Simulation summary

Task: estimate the DFT-PBEsol result for Pt2PdNi5 (space group R3m).
Answer: DOS near EF (about ±0.4 eV) 1.457 states/eV per atom, spin polarization near the Fermi level -59.38 % and highest spin moment of any atom 0.771 μB

Q: What does PBEsol+SOC give for the (110) face of Sc₃Co₂Pd intermetallic (space group P4/mmm) (thickness t = 4.4 Å)?
A: The vacuum work function is 3.57 eV.

Q: What does MACE-MPA-0 (machine-learned potential) give for Ba₃SrIr₂O₉ (barium strontium iridium oxide) (space group P3̄m1) (remark: doubtful: the cell and its end members may not have kept one structure)?
A: The ΔE_mix vs. P3̄m1 Ba₄Ir₂O₉ and P3̄m1 Sr₄Ir₂O₉ is 12.81 meV/atom.

Task: estimate the DFT-PBEsol result for the chalcopyrite GaInSb₂(110) surface (thickness t = 8.9 Å).
Answer: electron affinity χ 3.96 eV

Q: What does DFT-PBEsol give for Fe₂NiGa intermetallic (space group I4/mmm)?
A: The average volume per atom is 11.3 Å³/atom.
Measurements on Fe2NiGa (Fm-3m) find a volume of 12.07 Å³/atom (diffraction).

Q: What does DFT-r2SCAN give for CsK₃NiO₄ (cesium potassium nickel oxide) (space group Cm)?
A: The highest spin moment of any atom is 0.966 μB and the ΔE_mix vs. C2/m Cs₄NiO₄ and C2/m K₄NiO₄ is 12.53 meV/atom.

Q: What does rVV10 give for Zn on the Tl site in BaTl₂S₂ (barium thallium sulfide) (space group R3̄m) (1/14 substitution)?
A: The ΔE_sub is 0.94 eV.

Task: estimate the DFT-r2SCAN result for the PtGeTe(100) surface (space group Pca2₁) (thickness t = 12.5 Å).
Answer: vacuum work function 4.79 eV